DFT results

crystal & space group & case & lab value & functional & remark & result \\
\hline
Ge$_6$S$_2$Te$_3$Se & No. 8 & - & - & BLYP & doubtful: it includes the strain energy of another functional's geometry & energy of formation -0.03 eV/atom \\
AlYO$_3$ & No. 11 & - & - & DFT (r2SCAN) & doubtful: two programs disagree under PBEsol & hole mass (harmonic mean over directions) 1.346 m_e \\
Mg$_4$Co & No. 87 & - & - & DFT (PBEsol) & - & bulk modulus 50 GPa \\
delta-WN & P-6m2 & -1% biaxial strain in the (10-10) plane & unstrained WN (P-6m2): volume 10.23 Å³/atom (diffraction) & DFT (r2SCAN) & - & volume 10.0 Å³/atom \\
Fe$_2$Pd$_2$Al & No. 166 & cell parameters taken from Fe$_2$Co$_2$Al & - & DFT-LDA & - & calculated band gap 0.00 eV \\
MgCdZnS$_3$ & No. 160 & - & - & DFT-LDA & - & volume 21.9 Å³/atom \\
Al$_2$BP$_2$As & No. 119 & -1% uniaxial deformation along [100] & - & M08-SO & - & calculated smallest direct gap 3.805 eV \\
Ba3B2Sn3O12 & P-62m & on the lattice of Ba3B2Ti3O12 & - & DFT (r2SCAN) & - & lowest optical phonon at the zone centre (negative if imaginary) 50.03 cm⁻¹; mean electronic relative permittivity 3.505; long-wavelength refractive index (mean over directions) 1.872; birefringence (extraordinary less ordinary index) -0.022 \\
magnesium oxide (MgO) & No. 136 & - & MgO (Fm-3m): band gap 7.8 eV & HISS & - & calculated band gap 6.08 eV \\
BaGa3Al4 & P4/mmm & - & - & DFT (r2SCAN) & - & density 4.488 g/cm³; mean distance to the nearest neighbour 2.749 Å; lattice constant a 4.580 Å; lattice constant c 8.015 Å; mean distance from the Ba site to its 16 nearest neighbours 3.496 Å \\
SrAgZnGa & No. 160 & - & - & revTPSS & doubtful: it includes the strain energy of another functional's geometry & energy of formation -0.23 eV/atom \\
ZnIn2Se4 & P-42m & -2% biaxial strain in the (001) plane & - & hybrid DFT (HSE06) & - & strain normal to the (001) plane 2.110 % \\
RuSn & No. 198 & - & - & BEEF-vdW & - & energy of formation -0.03 eV/atom \\
In3P2Sb & Imm2 & - & In3P2Sb (alloy, F-43m): highest zone-centre phonon 295 cm⁻¹ (film, room-temperature Raman scattering) & DFT (PBEsol) & without LO-TO splitting & top optical phonon 316 cm-1 \\
LaPt3Cu2 & P6/mmm & - & - & DFT (PBEsol) & - & lowest optical phonon at the zone centre (negative if imaginary) 33.62 cm⁻¹; resistivity from phonons at 300 K (along c) 14.51 μΩ cm \\
Cu3Au-type HfIr$_3$ & - & - & - & SCAN & - & density of states within about 0.2 eV of the Fermi level 0.616 states/eV per atom; mean Fermi velocity 5.360 10⁵ m/s \\
RbLaO2 & R-3m & - & - & DFT (PBEsol) & - & lowest optical phonon at the zone centre (negative if imaginary) 62.18 cm⁻¹; mean lattice thermal conductivity at 300 K 4.516 W/(m K); lattice thermal conductivity across the c axis at 300 K 5.614 W/(m K); lattice thermal conductivity along the c axis at 300 K 2.320 W/(m K); mean lattice thermal conductivity at 300 K with a single isotope of each element 4.536 W/(m K) \\
iodine trifluoride (IF$_3$) & No. 36 & - & - & PET-MAD-S 1.6+D3(BJ) (machine-learned potential) & doubtful: it relaxed to a cell whose proportions differ from the given one's by over 8% & lowest optical phonon at the zone centre (negative if imaginary) 44.43 cm⁻¹ \\
CsRbLi2Hg2Se4 & Cmm2 & - & - & DFT (PBEsol) & - & elastic Debye temperature 138.8 K \\
NbPt$_3$ & No. 221 & cell parameters taken from NbRh$_3$ & - & optPBE-vdW & without LO-TO splitting & top optical phonon 206 cm-1 \\
HfNi$_2$B$_2$ & No. 139 & - & - & DFT (r2SCAN) & - & energy of formation -0.68 eV/atom \\
Ca$_4$Bi$_6$O$_{13}$ & No. 38 & - & band gap 2.82 eV (powder, diffuse reflectance) & hybrid DFT (HSE06) & - & calculated band gap 2.97 eV \\
LiLaCoAl$_2$ & No. 123 & - & - & DFT-LDA & - & density of states within about 0.2 eV of the Fermi level 0.523 states/eV per atom \\
CsRbLi$_2$Te$_2$ & No. 99 & cell parameters taken from CsKLi$_2$Te$_2$ & - & PET-OMat-S (machine-learned potential) & - & lowest optical phonon at the zone centre (negative if imaginary) 51.67 cm⁻¹ \\